Within DFT-PBEsol, westerveldite (FeAs) (+1.6% isotropic strain within the (001) plane) is found to have a first-shell As bond distance (max.) of 2.452 Å and a strain perpendicular to the (001) plane of -1.252 %.
Within DFT-PBEsol, ordered In0.75Ga0.25 [Cmmm] (pressurized to 4 GPa) is found to have an atomic volume of 22.1 A^3/atom.
Within DFT (r2SCAN), ordered Ba0.5Sr0.5Zr0.5Ti0.5O3 [Pmmm] (remark: doubtful: it includes the strain energy of another functional's geometry) is found to have an E_form of -3.52 eV atom⁻¹.
Within PET-OMat-S (machine-learned potential), delafossite LuAgO2 (+1% uniaxial deformation along [11-20]) is found to have a wavenumber of the lowest-lying optical phonon at the Brillouin zone centre (negative if imaginary) of 74.43 1/cm.
ordered W0.5Mo0.5STe [P-6m2] was studied in PBE+D3(BJ), where its atomic volume equals 20.5 A^3/atom.
Within DFT-PBE, BaSnN2C2S2Cl2 [Pm] (-1.6% isotropic strain within the (001) plane) is found to have an average electron effective mass of 0.88 m0.
Within r2SCAN0, Ba2SnTiO6 [Fm-3m] is found to have a calculated min. direct gap of 5.731 eV.
Hg2AsI [R3m] was studied in PBEsol+D3(BJ), where its N(E) within ~0.2 eV of E_F equals 0.093 states/eV per atom.
Within PET-OMAD-S (machine-learned potential), ordered Si0.5Ge0.5 [Imm2] (-0.75% isotropic strain within the (100) plane) is found to have a wavenumber of the lowest-lying optical phonon at the Brillouin zone centre (negative if imaginary) of 93.10 1/cm.
CsRbSnBrI5 [Imm2] was studied in DFT (r2SCAN), where its atomic volume equals 44.0 A^3/atom.
Within PBE0, Al3PAs2 [P3m1] (pressurized to 1 GPa) is found to have a calculated E_g of 2.77 eV.
Within DFT-PBEsol, NaTlO [P6_3mc] (-0.5% isotropic strain within the (0001) plane) is found to have a calculated E_g of 0.84 eV.
Within rev-vdW-DF2, Ta4WN4Cl4 [P3m1] (at 2 GPa) is found to have a N(E) within ~0.4 eV of E_F of 0.525 states/eV per atom.
In experiments on Ga0.75Al0.25N (alloy, P63mc), the band gap is 3.95 eV (film, 106 nm, 300 K, spectroscopic ellipsometry). ordered Ga0.75Al0.25N [P3m1] (+0.5% isotropic strain within the (10-10) plane) was studied in HSE06@PBE, where its calculated min. direct gap equals 3.550 eV.
Within WC, Sr3ZrTi2O9 [P-3m1] ([11-20], [0001] shear strain component = +1.5%) is found to have an orientationally averaged effective hole mass (harmonic average) of 1.156 m0, an energy difference ΔE with respect to the unstrained lattice of 1.054 meV/atom and a shear stress component of 1.794 GPa.
ordered Ba0.5Sr0.5HfO3 [Fm-3m] was studied in MACE-MPA-0 (machine-learned potential), where its bulk modulus B_0 equals 162 GPa.